| Compound | Symmetry | System | Method | Remark | Result | expt. |
|---|---|---|---|---|---|---|
| Ge3Si3N8 | P-6 | neutral Ge-on-Si antisite, 28-atom cell | HSE06@PBE | - | calculated largest E$_g$ near the Fermi energy 4.499 eV; calculated energy of the lowest unoccupied state relative to the highest occupied state 4.499 eV | - |
| ZrHfAl$_4$C$_5$ | R3m, No. 160 | neutral missing carbon atom (site 4 of 5), 33-atom cell, chemical potentials of the pure elements | DFT (PBE) | - | E$_{form}$ 0.48 eV | - |
| ZnK3H5 | I4/mcm | neutral Zn vacancy, 36-atom simulation cell | DFT (PBE) | - | net spin magnetic moment per cell 2 Bohr magnetons; maximum local spin moment 0.211 Bohr magnetons | - |
| antiferrodistortive TiSrO$_3$ | - | - | DFT (PBEsol) | - | volume per atom 11.8 Å³ per atom | volume = 11.84 Å³/atom (diffraction) |
| hexagonal BiNa$_3$(0001) surface | P6$_3$/mmc, No. 194 | 9.6 Å thick film | r2SCAN meta-GGA | - | ionisation energy 2.91 eV | - |
| CoTa$_2$(101) surface | I4/mcm, No. 140 | 3.9 Å thick film | DFT (PBE) | - | surface energy γ 2.77 J/m² | - |
| rutile SnO$_2$(001) surface | P4$_2$/mnm, No. 136 | 8.0 Å thick film | revPBE | - | conduction band minimum below the vacuum level 5.52 eV | SnO2 (P42/mnm): electron affinity = 4.8 eV |
| WIrO$_5$ | Pm, No. 6 | - | r2SCAN meta-GGA | - | density of states within about 0.4 eV of the Fermi energy 0.263 states/eV per atom; maximum local spin moment 0.001 Bohr magnetons | - |
| GaInS$_3$ | R32, No. 155 | - | DFT (PBE) | - | volume per atom 20.8 Å³ per atom | - |
| Nb$_2$LuYO$_8$ | P1, No. 1 | - | DFT (PBEsol) | - | conduction-band effective mass 2.01 m0 | - |
| GeSi2N4 | P21/m | neutral Si vacancy (site 1 of 2), 28-atom cell, from the pure elements | PET-OMat-S (machine-learned potential) | - | E$_{form}$ 11.24 eV | - |
| MgAg | R-3m | (10-10) surface, 3.4 Å film | DFT (PBE) | doubtful | density of states within about 0.2 eV of the Fermi energy 0.364 states/eV per atom | - |
| Ga4Al2SbPAs4 | C2 | - | r2SCAN meta-GGA | doubtful: it includes the strain energy of another functional's geometry | E$_{mix}$ (ref. Ga$_2$AlPAs$_2$ and Ga$_2$AlSbAs$_2$, both C2) 2.095 meV per atom | - |
| ordered Si$_{0.5}$Ge$_{0.5}$ | Cm, No. 8 | neutral missing silicon atom (site 2 of 6), 36-atom simulation cell | PW91 | - | calculated energy of the lowest unoccupied state relative to the highest occupied state 0.000 eV | - |
| Ru$_2$TaTi(110) surface | Fm$\bar{3}$m, No. 225 | 4.4 Å thick film | DFT (PBE) | doubtful | density of states within about 0.2 eV of the Fermi energy 0.809 states/eV per atom | - |
| GeSe$_2$ | I$\bar{4}$2d, No. 122 | neutral missing germanium atom, in the germanium-rich limit, using a cell of 24 atoms | DFT-LDA | - | E$_{form}$ 2.34 eV | - |
| AlCo$_2$Ti(110) surface | P4/mmm, No. 123 | 4.1 Å thick film | DFT (PBEsol) | - | E$_{vac}$ − E$_F$ 4.59 eV | - |
| In5AsSb4 | I-4m2 | - | DFT (PBE) | - | wavenumber of the lowest-lying optical phonon at the Brillouin zone centre (negative if imaginary) 35.20 cm-1 | - |
| Ta$_2$O$_5$(010) surface | Cmmm, No. 65 | 6.5 Å thick film | HSE06@PBE | - | calculated direct band gap 4.810 eV | bulk Ta2O5 (Amm2): band gap = 4.0 eV (powder, diffuse reflectance) |
| SnGeSi$_4$(010) surface | Imm2, No. 44 | 18.0 Å slab, dangling bonds saturated with H | r2SCAN meta-GGA | - | nucleus-to-nucleus film thickness excluding hydrogen atoms 16.22 Å; minimum pair distance r$_{min}$ (H atoms omitted) 2.355 Å | - |
| FeNi(001) surface | P2/m, No. 10 | 6.2 Å thick film | DFT (PBE) | - | net magnetization 1.73 Bohr magnetons per atom | - |
| HgCdMgTe$_3$ | Imm2, No. 44 | - | DFT (PBEsol) | - | wavenumber of the lowest-lying optical phonon at the Brillouin zone centre (negative if imaginary) 26.12 cm-1 | - |
| TiSiO$_4$(100) surface | C2/m, No. 12 | 13.3 Å thick film | DFT (PBEsol) | - | calculated direct band gap 1.748 eV | - |
| GaAlBP$_3$ | Pm, No. 6 | - | HSE06@PBE | - | calculated bandgap energy 1.64 eV | - |